Calculated properties

Formula & Symmetry & Functional & Remark & Result & lab value \\
\hline
KRbSiTe3 & P-1 & r²SCAN+rVV10 & - & calculated minimum vertical gap between the valence and conduction bands 1.59 eV; bandgap calculated with spin–orbit coupling (SOC) 1.46 eV & - \\
C8H11BF4N6O2 & P-1 & HSE06 & - & calculated minimum vertical gap between the valence and conduction bands 4.09 eV; bandgap calculated with spin–orbit coupling (SOC) 4.07 eV & - \\
TaCl4F & I-4 & HSE06 & - & calculated minimum vertical gap between the valence and conduction bands 4.35 eV; bandgap calculated with spin–orbit coupling (SOC) 4.25 eV; calculated direct band gap with SOC 4.25 eV & - \\
Ba2LaGaSe5 & P-1 & HSE06 & - & calculated minimum vertical gap between the valence and conduction bands 2.81 eV; bandgap calculated with spin–orbit coupling (SOC) 2.45 eV & - \\
CuCrSnS4 & Imma & HSE06 & - & calculated minimum vertical gap between the valence and conduction bands 1.27 eV; bandgap calculated with spin–orbit coupling (SOC) 1.27 eV & CuCrSnS4 (cubic, Fd-3m): band gap 0.9 eV \\
rutile MnF2 & P42/mnm & GW (G0W0@r²SCAN) & - & calculated minimum vertical gap between the valence and conduction bands 6.10 eV; bandgap calculated with spin–orbit coupling (SOC) 6.07 eV; VBM quasiparticle weight Z 0.77; quasiparticle weight at the conduction band minimum 0.86 & band gap 9.0 eV (rutile) \\
F6NaRb5 & C2/m & HSE06 & - & calculated minimum vertical gap between the valence and conduction bands 7.60 eV; bandgap calculated with spin–orbit coupling (SOC) 7.59 eV & - \\
Br6Na5Tl & C2/m & HSE06 & - & calculated minimum vertical gap between the valence and conduction bands 4.69 eV; bandgap calculated with spin–orbit coupling (SOC) 4.44 eV; calculated direct band gap with SOC 4.46 eV & - \\
langasite-type La3O14SbSi2Zn3 & - & HSE06 & - & calculated minimum vertical gap between the valence and conduction bands 5.26 eV; bandgap calculated with spin–orbit coupling (SOC) 5.22 eV; calculated direct band gap with SOC 5.26 eV & - \\
NaO7P2Tl & P-1 & HSE06 & - & calculated minimum vertical gap between the valence and conduction bands 3.68 eV; bandgap calculated with spin–orbit coupling (SOC) 3.56 eV; calculated direct band gap with SOC 3.69 eV & - \\
AsCsO8P2 & P-3 & HSE06 & - & calculated minimum vertical gap between the valence and conduction bands 5.60 eV; bandgap calculated with spin–orbit coupling (SOC) 5.46 eV & - \\
LiGdRhSb & F-43m & HSE06 & - & calculated minimum vertical gap between the valence and conduction bands 1.31 eV; bandgap calculated with spin–orbit coupling (SOC) 1.02 eV & - \\
SrHgSnS4 & Ama2 & r²SCAN+rVV10 & - & calculated minimum vertical gap between the valence and conduction bands 2.33 eV; bandgap calculated with spin–orbit coupling (SOC) 2.09 eV & band gap 2.72 eV (powder) \\
Fe2O3 & Ia-3 & HSE06 & - & calculated minimum vertical gap between the valence and conduction bands 3.09 eV & Fe2O3 (corundum, R-3c): smallest direct gap 2.58 eV (photoelectrochemical spectral response) \\
Tm2Cu2O5 & Pna21 & r²SCAN+U & 4f levels left out & calculated minimum vertical gap between the valence and conduction bands 2.09 eV & - \\
BaU2O7 (barium diuranate) & I41/amd & HSE06 & - & calculated minimum vertical gap between the valence and conduction bands 4.04 eV; bandgap calculated with spin–orbit coupling (SOC) 3.64 eV; calculated direct band gap with SOC 3.64 eV & - \\